Simulation summary

1. Ga7N2P4As in R3m: MACE-MPA-0 (machine-learned potential) (remark: without LO-TO splitting) highest phonon wavenumber at q = 0 (without LO–TO splitting) 524 cm-1
2. Pt-Ni compound PtNi3 in R-3m, sheared by +3% between the [1-100] and [0001] axes: PBEsol (remark: without LO-TO splitting) highest phonon wavenumber at q = 0 (without LO–TO splitting) 295 cm-1
3. Au2MgSiS4 in Pmn21: r2SCAN (remark: without LO-TO splitting) highest phonon wavenumber at q = 0 (without LO–TO splitting) 523 cm-1
4. yttrium gold phosphide YAuP2 in I-4m2: HSE06 (remark: without LO-TO splitting) highest phonon wavenumber at q = 0 (without LO–TO splitting) 479 cm-1
5. BaRu2GeAs in I4mm: HISS (remark: without LO-TO splitting) highest phonon wavenumber at q = 0 (without LO–TO splitting) 299 cm-1
6. full-Heusler TiFe2Si: r2SCAN (remark: without LO-TO splitting) highest phonon wavenumber at q = 0 (without LO–TO splitting) 354 cm-1
7. zincblende mercuric selenide, uniaxial strain ∥ [111]: -0.5%: MACE-MPA-0 (machine-learned potential) (remark: without LO-TO splitting) highest phonon wavenumber at q = 0 (without LO–TO splitting) 105 cm-1 [measured: unstrained HgSe (F-43m): highest zone-centre phonon = 133 cm⁻¹ (90 K, Raman scattering)]
8. tungsten ruthenium silicide WRu3Si4 in R3: r2SCAN (remark: without LO-TO splitting) highest phonon wavenumber at q = 0 (without LO–TO splitting) 434 cm-1
9. InAlP2 in P-4m2, at 2 GPa: BLYP (remark: without LO-TO splitting) highest phonon wavenumber at q = 0 (without LO–TO splitting) 414 cm-1
10. LuTlS2 in R-3m: PBEsol (remark: without LO-TO splitting) highest phonon wavenumber at q = 0 (without LO–TO splitting) 277 cm-1
11. AlCu in P6/mmm, -1.2% uniaxial strain along [1-100]: HSE06 (remark: doubtful: differences from other cells or methods may come from unequal k-meshes, smearings or other settings; without LO-TO splitting) highest phonon wavenumber at q = 0 (without LO–TO splitting) 345 cm-1
12. R-phase BFO, ε = -1.5% along [0001], all other strain components zero: HSE06 (remark: without LO-TO splitting) highest phonon wavenumber at q = 0 (without LO–TO splitting) 679 cm-1 [measured: unstrained BiFeO3 (rhombohedral R3c): highest zone-centre phonon = 525 cm⁻¹ (bulk sample, E mode, Raman spectroscopy)]
13. Fe5SiAs in P4/mmm: PBEsol (remark: without LO-TO splitting) highest phonon wavenumber at q = 0 (without LO–TO splitting) 339 cm-1
14. BaSBr in Immm: r2SCAN (remark: without LO-TO splitting) highest phonon wavenumber at q = 0 (without LO–TO splitting) 485 cm-1
15. SnB2TiO6 in R-3, -0.8% biaxial strain parallel to (11-20): PBEsol (remark: without LO-TO splitting) highest phonon wavenumber at q = 0 (without LO–TO splitting) 1218 cm-1
16. AsSCl in P3m1: HSE06+D3(BJ) (remark: without LO-TO splitting) highest phonon wavenumber at q = 0 (without LO–TO splitting) 367 cm-1
17. La-Ni-Sn compound La2Ni2Sn in Immm: PET-OMat-S (machine-learned potential) (remark: without LO-TO splitting) highest phonon wavenumber at q = 0 (without LO–TO splitting) 164 cm-1
18. AlIn3S2Se4 in Cm, in the unit cell of AlGa3S2Se4: PET-MAD-S 1.6 (machine-learned potential) (remark: without LO-TO splitting) highest phonon wavenumber at q = 0 (without LO–TO splitting) 491 cm-1
19. scandium indium yttrium nitride Sc2In2YN5 in R3m: PET-OMAD-S+D3(BJ) (machine-learned potential) (remark: without LO-TO splitting) highest phonon wavenumber at q = 0 (without LO–TO splitting) 633 cm-1
20. lanthanum copper rhodium germanide LaCuRhGe2 in I-4m2: PET-OMat-S (machine-learned potential) (remark: without LO-TO splitting) highest phonon wavenumber at q = 0 (without LO–TO splitting) 217 cm-1
21. Hg3As2I2 in C2/m, external pressure of 2 GPa: MACE-MPA-0+D3(BJ) (machine-learned potential) (remark: without LO-TO splitting) highest phonon wavenumber at q = 0 (without LO–TO splitting) 210 cm-1
22. ZnBiAsSe in R3m: PET-OMat-S (machine-learned potential) (remark: without LO-TO splitting) highest phonon wavenumber at q = 0 (without LO–TO splitting) 216 cm-1
23. 1T-PdSe2 in P-3m1, at 4 GPa: LDA (remark: without LO-TO splitting) highest phonon wavenumber at q = 0 (without LO–TO splitting) 239 cm-1 [measured: PdSe2 (orthorhombic puckered pentagonal layered, Pbca) at ambient pressure: highest zone-centre phonon = 271.5 cm⁻¹ (300 K, Raman)]
24. Hf-Zr-In compound HfZrIn in P4/nmm, -3.6% biaxial strain in (110), no Poisson relaxation: PBEsol (remark: without LO-TO splitting) highest phonon wavenumber at q = 0 (without LO–TO splitting) 225 cm-1